Calculated properties

r2SCAN predicts that CrBa2SbO6 in Fm-3m (biaxial ε_∥ = +0.75%, (111) plane) (remark: without LO-TO splitting) has a top zone-centre optical mode of 730 cm-1.

As measured, unstrained WAlO4 (C2/m) has a volume of 9.78 Å³/atom (diffraction). HSE06 predicts that WAlO4 in Cmmm (+2% biaxial strain in the (001) plane) has an average volume per atom of 10.1 Å³ per atom.

N12 gives PdPt2Y in P4/mmm a density of states N(E) averaged over approximately E_F ± 0.2 eV of 0.701 states/eV per atom and a mean Fermi speed of 3.863 10⁵ m/s.

r2SCAN+D4 predicts that In4MgCaO8 in Pm has an electron effective mass m* of 0.29 m0.

rev-vdW-DF2 gives Ga5As3Sb2 in R3m (remark: doubtful: it includes the strain energy of another functional's geometry) an E_form of -0.20 eV per atom.

PBEsol predicts that Bi2Ba2O2Te3 in C2/m (at the lattice parameters of Ba2Bi2O2Se3) (remark: doubtful) has a low-frequency dielectric constant of 27.0.

rVV10 gives W3MoS8 in P-6m2 (remark: without LO-TO splitting) a top zone-centre optical mode of 424 cm-1.

PBEsol+SOC gives NbTi3C2N2 in Pmm2 a density of states N(E) averaged over approximately E_F ± 0.2 eV of 0.682 states/eV per atom, a maximum site-projected spin moment of 0.269 μ_B and a maximum absolute local orbital moment of 0.002 μ_B.

r2SCAN+D3(BJ) predicts that KGeO6I in P312 (+1.2% strain applied along the [1-100] axis) has a low-frequency dielectric constant of 6.8.

HSE06 predicts that CuAl2-type In2Cu in I4/mcm has an average volume per atom of 19.9 Å³ per atom.

SevenNet-l3i5 (machine-learned potential) predicts that Cs2OsO2F4 in C2/m has a VRH shear modulus G of 7.60 GPa, a Hill-averaged Young's modulus of 19.77 GPa, a Poisson's ratio from the Hill-averaged bulk and shear moduli of 0.300, a polycrystalline longitudinal elastic wave velocity v_l of 2.266 km s⁻¹, a transverse sound velocity v_t of the polycrystalline aggregate of 1.211 km s⁻¹ and a Debye temperature Θ_D from the average sound velocity of 148.2 K.

In experiments on TaCaN2 (R-3m), the formation enthalpy is -643.7 kJ/mol, or -1.668 eV/atom (powder, high-temperature oxide melt drop solution calorimetry). r2SCAN gives TaCaN2 in R-3m an E_form of -1.43 eV per atom.